Substitutional Pt on the Cd site in zinc-blende cadmium(II) sulfide (space group F-43m, No. 216) (1 in 16) was studied in HSE06, where its calculated maximum gap around the Fermi energy equals 0.523 eV, its calculated occupied-unoccupied gap equals 0.310 eV, its total spin magnetic moment of the cell equals 2 Bohr magnetons and its max. atomic spin moment m_s equals 1.040 Bohr magnetons. When undoped CdS (sphalerite, F-43m) is measured, the band gap is 2.42 eV (298 K). Substitutional Sc on the In site in tetragonal Rb2KInF6 (1 in 4) was studied in GW (G0W0@r²SCAN), where its calculated maximum gap around the Fermi energy equals 9.495 eV and its calculated occupied-unoccupied gap equals 9.495 eV. Substitutional Zr on the Ga site in gallium monosulfide (space group R-3m, No. 166) (1 in 14) was studied in r²SCAN+D3(BJ)-ATM, where its calculated maximum gap around the Fermi energy equals 0.939 eV and its calculated occupied-unoccupied gap equals 0.000 eV. As measured, GaS (3-layer polytype, R-3m) has a band gap of 2.55 eV (film, room-temperature photoluminescence). Within PBEsol, substitutional As on the Te site (next to 4 Cd) in Cd4 Hg1 Te6 Zn1 (space group R3, No. 146) (1 in 12) is found to have a calculated maximum gap around the Fermi energy of 0.348 eV and a calculated occupied-unoccupied gap of 0.000 eV. Substitutional Te on the S site (site 2 of 5) in Hf4 S5 Se5 Zr1 (space group P3m1, No. 156) (1 in 15) was studied in rVV10, where its calculated maximum gap around the Fermi energy equals 0.354 eV and its calculated occupied-unoccupied gap equals 0.354 eV. Within LDA, cubic monocalcium silicate perovskite is found to have a calculated maximum gap around the Fermi energy of 3.892 eV and a calculated occupied-unoccupied gap of 3.892 eV. Within HSE06, a neutral Ru vacancy defect in H6 Mg2 Ru1 (space group Fm-3m, No. 225) (72-atom cell) is found to have a calculated maximum gap around the Fermi energy of 1.306 eV, a calculated occupied-unoccupied gap of 1.238 eV, a total spin magnetic moment of the cell of 2 Bohr magnetons and a max. atomic spin moment m_s of 0.234 Bohr magnetons. Within HISS, Al1 As7 Ga2 In4 (space group R3m, No. 160) is found to have a calculated maximum gap around the Fermi energy of 0.827 eV and a calculated occupied-unoccupied gap of 0.827 eV. Within r2SCAN, substitutional In on the Sn site in Ba2 Ca1 Se4 Sn1 (space group P2/m, No. 10) (1 in 4) is found to have a calculated maximum gap around the Fermi energy of 0.712 eV and a calculated occupied-unoccupied gap of 0.161 eV. Substitutional As on the Se site in Al2 Se2 Te1 (space group I4_1md, No. 109) (1 in 16) was studied in HSE06, where its calculated maximum gap around the Fermi energy equals 1.882 eV, its calculated occupied-unoccupied gap equals 1.147 eV, its total spin magnetic moment of the cell equals 1 Bohr magnetons and its max. atomic spin moment m_s equals 0.329 Bohr magnetons. Within HSE06, a neutral Cd vacancy (site 1 of 4) in Cd4Zn3SeTe6 (space group R3m) (42-atom cell) (remark: doubtful: the run may have ended in a false, metastable or unconverged electronic or spin state) is found to have a calculated maximum gap around the Fermi energy of 0.871 eV and a calculated occupied-unoccupied gap of 0.000 eV. Neutral P on the In site (site 1 of 5) in Al1 In5 P5 Sb1 (space group P3m1, No. 156) (48-atom cell) was studied in B3PW91, where its calculated maximum gap around the Fermi energy equals 0.561 eV and its calculated occupied-unoccupied gap equals 0.561 eV.